Computed values

formula, space group, method, result, measured
hexagonal Ce2O3, -, HSEsol, Ce spin moment 0.92 Bohr magnetons, -
CsBa2SnS4Cl, P21/c, HSE06, cell length a 10.019 Å; b-axis length 8.928 Å; c-axis lattice parameter 12.716 Å; beta 91.06 deg, -
akermanite Ca2MgSi2O7, -, B3LYP, calculated band-gap energy 6.6 eV, "optical gap 7.0 eV (roughly, between 10 K and room temperature, from the excitation spectra of Eu²⁺)"
MgTe2O5, Pbcn, PBE0, electronic dielectric constant 3.85, -